Computed values

Sc6CSe5 (space group C2/m) by r²SCAN → dip position in the reflection spectrum 540 nm, reflectivity at the dip 17 %
Cs2LaBiSe4 (space group P2/m) by r²SCAN+rVV10 shifted to the HSE06 gap → theoretical energy difference ΔE (absorption onset minus band gap) 0.40 eV, lowest photon energy with direct absorption coefficient α_dir ≥ 10 μm⁻¹ 3.03 eV, direct-transition absorption coefficient α(589 nm) 0.00 per μm, limiting efficiency of a 0.5-micrometre-thick solar cell based on the direct absorption spectrum 7.7 %
Sc5Rh (space group C2/m) by r²SCAN → electronic density of states at the Fermi level N(E_F) 0.76 per eV per atom
TlSb (space group C2/m) by r²SCAN+rVV10 → V/N 31.5 A^3/atom [observed: TlSb (Pm-3m): volume 28.76 Å³/atom (diffraction)]